{"compound": "tetragonal lithium gallium sulfide (LiGaS2)", "space_group": "I-42d, no. 122", "method": "PET-OMAD-S (machine-learned potential)", "shear modulus (Hill average) [GPa]": 21.65, "Young's modulus (Hill average) [GPa]": 56.02, "elastic constant C11 [GPa]": 64.66, "elastic constant C12 [GPa]": 29.05, "elastic constant C13 [GPa]": 39.27, "elastic constant C33 [GPa]": 64.41}
{"compound": "Zr2ScB6", "space_group": "R-3m", "method": "PET-OMAD-S (machine-learned potential)", "shear modulus (Hill average) [GPa]": 200.7, "Young's modulus (Hill average) [GPa]": 457.6, "highest zone-centre vibration of the computed cell [cm⁻¹]": 764.2, "energy of mixing from ZrB2 and ScB2 in the P6/mmm structure [meV/atom]": -20.03, "Poisson's ratio (Hill average)": 0.140, "longitudinal speed of sound in a polycrystal [km/s]": 9.424}
{"compound": "tetragonal Ta3Ru2Ti", "space_group": "P4/mmm, no. 123", "method": "MACE-MPA-0 (machine-learned potential)", "shear modulus (Hill average) [GPa]": 60.05, "Young's modulus (Hill average) [GPa]": 164.1, "elastic constant C11 [GPa]": 277.5, "elastic constant C12 [GPa]": 180.3, "elastic constant C13 [GPa]": 172.3, "elastic constant C33 [GPa]": 242.8}
{"compound": "potassium chloride (KCl)", "method": "GGA-PBE", "shear modulus (Hill average) [GPa]": 9.31, "Young's modulus (Hill average) [GPa]": 23.42, "elastic constant C11 [GPa]": 36.13, "elastic constant C12 [GPa]": 6.11, "elastic constant C44 [GPa]": 6.69, "observed": "shear modulus 9.5 GPa (rock salt, 295 K, Hill average from single-crystal elastic constants, ultrasonic pulse), Young's modulus 24 GPa (298 K, forged single crystal), C11 40.5 GPa (298 K, isothermal), C12 7.11 GPa (cubic, single crystal, 298 K), C44 6.3 GPa (NaCl type, single crystal, 298 K)"}
{"compound": "B2 RuTi", "method": "PET-OMAD-S (machine-learned potential)", "shear modulus (Hill average) [GPa]": 103.1, "Young's modulus (Hill average) [GPa]": 265.0, "elastic constant C11 [GPa]": 396.4, "elastic constant C12 [GPa]": 110.9, "elastic constant C44 [GPa]": 82.69, "Poisson's ratio (Hill average)": 0.286}
{"compound": "rock-salt LiBr", "space_group": "Fm-3m", "method": "GGA-PBEsol", "shear modulus (Hill average) [GPa]": 19.12, "Young's modulus (Hill average) [GPa]": 47.03, "elastic constant C11 [GPa]": 52.96, "elastic constant C12 [GPa]": 17.01, "elastic constant C44 [GPa]": 19.93, "Poisson's ratio (Hill average)": 0.230, "observed": "shear modulus 15.06 GPa (rock salt, 295 K, Hill average of single-crystal elastic constants, ultrasonic pulse), Young's modulus 37.67 GPa (NaCl structure, polycrystal, 298 K, Voigt-Reuss-Hill average of single-crystal constants, from single-crystal elastic constants), C11 39.4 GPa (300 K), C12 18.9 GPa (300 K), C44 19.1 GPa (single crystal, 298 K), Poisson's ratio 0.259 (rock salt, 300 K, Hill average of single-crystal elastic constants, ultrasonic pulse)"}
{"compound": "argutite (germanium oxide)", "system": "+0.5% biaxial strain in the (001) plane", "method": "GGA-PBEsol", "shear modulus (Hill average) [GPa]": 131.4, "Young's modulus (Hill average) [GPa]": 328.7, "elastic constant C11 [GPa]": 280.0, "elastic constant C12 [GPa]": 156.4, "elastic constant C13 [GPa]": 160.8, "observed": "unstrained GeO2 (P42/mnm): C11 337.2 GPa (single crystal, ultrasonics), C12 188.2 GPa (single crystal, ultrasonics), C13 187.4 GPa (single crystal, ultrasonics); unstrained GeO2 (tetragonal, P42/mnm): shear modulus 150 GPa (isotropic average), Young's modulus 378 GPa (isotropic average)"}
{"compound": "rock-salt tantalum monocarbide", "system": "at 8 GPa", "method": "PET-OMAD-S (machine-learned potential)", "shear modulus (Hill average) [GPa]": 164.2, "Young's modulus (Hill average) [GPa]": 423.9, "elastic constant C11 [GPa]": 735.0, "elastic constant C12 [GPa]": 139.5, "elastic constant C44 [GPa]": 107.7, "Poisson's ratio (Hill average)": 0.291, "observed": "TaC (B1, Fm-3m) at ambient pressure: shear modulus 220 GPa (300 K), C11 550 GPa (single crystal, neutron data), C12 150 GPa (single crystal, neutron data), C44 153 GPa (single crystal, ultrasonics); TaC (Fm-3m) at ambient pressure: Young's modulus 540 GPa, Poisson's ratio 0.24 (experiment of Brown et al. 1966)"}
{"compound": "tiemannite (mercuric selenide)", "method": "GGA-PBEsol", "shear modulus (Hill average) [GPa]": 14.46, "Young's modulus (Hill average) [GPa]": 39.66, "elastic constant C11 [GPa]": 61.55, "elastic constant C12 [GPa]": 46.47, "elastic constant C44 [GPa]": 22.32, "Poisson's ratio (Hill average)": 0.372, "observed": "shear modulus 14.8 GPa (isotropic average of measured elastic constants), C11 69 GPa (0 K, 10 MHz ultrasonic pulse-echo), C12 51 GPa (single crystal), C44 22.01 GPa (300 K, 10 MHz ultrasonic pulse-echo), Poisson's ratio 0.361 (isotropic average of measured elastic constants)"}
{"compound": "Na2IBr", "space_group": "P4/mmm", "method": "GGA-PBEsol", "shear modulus (Hill average) [GPa]": 10.18, "Young's modulus (Hill average) [GPa]": 25.84, "highest zone-centre vibration of the computed cell [cm⁻¹]": 167.6, "energy of mixing from NaI and NaBr in the Fm-3m structure [meV/atom]": 20.98, "Poisson's ratio (Hill average)": 0.270, "longitudinal speed of sound in a polycrystal [km/s]": 3.025}
{"compound": "cubic TiCuIrAl", "space_group": "F-43m, no. 216", "method": "PET-OMAD-S (machine-learned potential)", "shear modulus (Hill average) [GPa]": 46.58, "Young's modulus (Hill average) [GPa]": 128.6, "elastic constant C11 [GPa]": 198.2, "elastic constant C12 [GPa]": 169.0, "elastic constant C44 [GPa]": 95.98, "Poisson's ratio (Hill average)": 0.380}
{"compound": "hexagonal close-packed technetium", "method": "PET-OMAD-S (machine-learned potential)", "shear modulus (Hill average) [GPa]": 103.5, "Young's modulus (Hill average) [GPa]": 275.9, "elastic constant C11 [GPa]": 396.9, "elastic constant C12 [GPa]": 230.8, "elastic constant C13 [GPa]": 191.3, "elastic constant C33 [GPa]": 464.2, "observed": "shear modulus 123 GPa (hcp, polycrystal, 298 K), Young's modulus 318 GPa (hcp, polycrystal, 298 K)"}